Computed values

Formula  Space group  Case  lab value  Functional  Remark  Result
CN  Pnnm  +2.4% (010) biaxial strain, out-of-plane dimension fixed  -  HSE  doubtful: the cell may not be fully relaxed  calculated smallest valence-to-conduction band gap at the same k-point 5.447 eV
scandium dioxide (ScO2)  C2/m  under uniaxial strain of -1.5% in the [100] direction  -  HSE  -  calculated band gap Eg 5.22 eV
Rh3W  P63/mmc  -  volume = 14.00 Å³/atom (diffraction)  r²SCAN  -  average volume per atom 14.0 Å³/atom
BeTe2Zn  I-42d  -  -  PET-MAD-S 1.6 (machine-learned potential)  -  C44 40.44 GPa; VRH Poisson's ratio 0.245; longitudinal wave velocity of the polycrystalline aggregate 4.120 km s⁻¹; vt (polycrystal) 2.393 km s⁻¹; elastic-constant Debye temperature TD 268.8 K
CuKTe  P-6m2  -  -  r²SCAN  -  a 4.432 Å; unit cell dimension c 5.082 Å; calculated density 4.423 g cm⁻³; average nearest-neighbor distance 2.908 Å
AuZn2Ga  R3m  -  -  GGA-PBEsol  -  DOS within ~0.2 eV of EF 0.297 states/eV per atom; C11 106.7 GPa; C12 103.4 GPa; C13 62.75 GPa; C33 114.3 GPa; C44 6.69 GPa
InNbSn  Cmcm  -  -  PBEsol+DMFT  -  largest local d moment surviving at long times in the paramagnet 0.145 μB; max. instantaneous d moment 1.773 μB; quasiparticle mass enhancement 1.134
BaCu4P2  Cmmm  -  -  r2SCAN+SOC  -  DOS within ~0.2 eV of EF 0.354 states/eV per atom
B2NP  I-42d  under uniaxial strain of -1% in the [100] direction  -  PET-OMAD-S (machine-learned potential)  -  average volume per atom 8.5 Å³/atom
Be3S5SeZn3  P3m1  -  -  GGA-PBEsol  -  average volume per atom 17.1 Å³/atom
Cl4InNa2Tl  P2/m  -  -  HSE  -  calculated band gap Eg 3.34 eV
Lu6S12Te  R-3  with the lattice vectors of Sc6TeS12  -  PET-OMat-S (machine-learned potential)  without LO-TO splitting  highest-frequency Γ mode without LO–TO splitting 358 cm-1
MoTa2Zr  P4/mmm  -  -  GGA-PBEsol  -  C13 127.8 GPa; C33 214.0 GPa; C44 38.30 GPa; direction-averaged Drude plasma frequency 6.041 eV; Drude ħω_p (ab-plane component) 6.423 eV; free-carrier plasma energy in the c direction 5.195 eV
Al3O6Y  R3  under uniaxial strain of +1.5% in the [0001] direction  -  HSE  -  calculated band gap Eg 6.98 eV
ditungsten boride (W2B)  I4/mcm  under biaxial strain of +0.75% in the (110) plane  unstrained W2B (tetragonal, I4/mcm): a = 5.564 Å, density = 17.09 g/cm³ (theoretical density)  r²SCAN  -  a 5.566 Å; unit cell dimension c 4.793 Å; calculated density 16.93 g cm⁻³; average nearest-neighbor distance 2.385 Å; shortest B–neighbor distance in the first coordination shell 2.379 Å; longest B bond length in the first coordination shell 2.398 Å
6H-SiC  P63mc  -  electronic permittivity = 6.52 (6H), refractive index = 2.67 (α, 6H), size of the birefringence = 0.043 (6-layer polytype, at 589 nm, Thibault's sodium-light value)  r²SCAN  -  lowest q = 0 optical phonon frequency ν_opt (minus sign if imaginary) 147.0 cm-1; ε∞ (isotropic average) 6.608; long-wavelength refractive index n∞ averaged over polarisation directions 2.571; signed birefringence (nε − nω) 0.039